Simulation summary

| Compound | Space group | System | Theory | Remark | Result | experiment |
|---|---|---|---|---|---|---|
| ScSiNO₂ | Imma | - | r2SCAN | - | hole mass (harmonic mean over directions) 0.592 m_e | - |
| Li6UO6 | R-3 | - | PBEsol | - | lattice constant a 8.351 Å; lattice constant c 7.359 Å; density 4.210 g/cm³; mean distance to the nearest neighbour 1.952 Å | a = 8.381 Å |
| wurtzite aluminium arsenide | P6₃mc | uniaxial strain ∥ [0001]: +2%, transverse dimensions constant | PBEsol+D3 | - | calculated smallest direct gap 1.803 eV | unstrained AlAs (zinc blende, F-43m): smallest direct gap 2.9 eV (photoresponse of surface barrier contact) |
| C14H8Hg2I4S6 | P-1 | +1.5% biaxial strain in the (001) plane | PBEsol+D3(BJ) | - | calculated band gap 1.88 eV | - |
| Cu₂HPO₄ | P1 | - | PBEsol | - | volume 11.7 Å³ per atom | - |
| Pb₃P₂O₈ | C2/m | - | HSE06 | - | calculated band gap 4.63 eV | - |
| GaAl₃P₂Sb₂ | Cm | - | PBEsol | doubtful | mean electron effective mass 0.32 electron masses | - |
| FeCo3Ni12 | P4/mmm | - | v2-sregTM | - | net magnetic moment 1.00 μB per atom | - |
| Ti₂Rh₈Zn₃InGa₂ | I4/mmm | - | r2SCAN | - | lattice constant a 6.051 Å; lattice constant c 12.28 Å; density 10.12 g/cm³; mean distance to the nearest neighbour 2.613 Å | - |
| Fe₄PtPdNi₂ | Cmmm | pressure: 10 GPa | PBEsol | - | density of states within about 0.2 eV of the Fermi level 0.594 states/eV per atom; spin polarisation near the Fermi level -34.62 %; shear modulus (Hill average) 112.2 GPa; Young's modulus (Hill average) 294.4 GPa; largest spin moment on one atom 2.669 μB; Poisson's ratio (Hill average) 0.312 | - |
| Pd₃ZnO₆ | Cmmm | uniaxially strained by -0.5% along [010] | r2SCAN | - | median energy of the optical transitions 2.683 eV; energy relative to the unstrained cell 0.289 meV/atom; uniaxial stress, positive in tension -1.277 GPa | - |
| InSiTe3 | - | sheet, -1.5% biaxial strain in its plane | TASK | - | electron affinity 3.89 eV | - |
| ZnMnF6 | P312 | - | PBEsol | - | mean electron effective mass 1.94 electron masses | - |
| ordered Ga₀.₈Al₀.₂Sb | Cm | uniaxially strained by +0.75% along [0001] | r2SCAN | - | calculated smallest direct gap 0.479 eV | Ga0.8Al0.2Sb (alloy, F-43m): band gap 0.94 eV (300 K, cast ingot, p-type 8.6e17 to 2.8e18 cm-3, optical) |
| Li₂Al₂SeS₃ | P1 | P1-type order, 58% pairs of dissimilar atoms | SOGGA11-X | doubtful: it includes the strain energy of another functional's geometry | energy relative to the C2 order 82.64 meV/atom | - |
| Sn₆BiAs | R3m | - | HSE06 | - | calculated band gap 0.00 eV | - |